Compound & Symmetry & experiment & Theory & Result \\
\hline
Mo2W8N11 & Cmmm & - & r2SCAN meta-GGA & volume 12 Å³ per atom \\
LaRbF4 & R-3m & - & r²SCAN+U & formation energy -4.0 eV per atom \\
YRb3F6 & Ia-3 & - & HSE06 hybrid DFT & computed least direct gap 7.81 eV \\
SnZnCuLiS4 & I-4 & - & r²SCAN+rVV10 & formation energy -0.8 eV per atom \\
Ta16CsC8P4S8 & P-6m2 & - & r2SCAN meta-GGA & volume 18 Å³ per atom \\
Au2V4C3 & P-3m1 & - & r2SCAN meta-GGA & shear modulus 92 GPa; Young's modulus 243 GPa \\
AlMg2SrN3 & Pnnm & - & DD-RSH-CAM with spin-orbit coupling & computed band gap 3.6 eV \\
chalcostibite CuSbS2 & Pnma & volume 20.70 Å³/atom (diffraction) & rev-vdW-DF2 & volume 21 Å³ per atom \\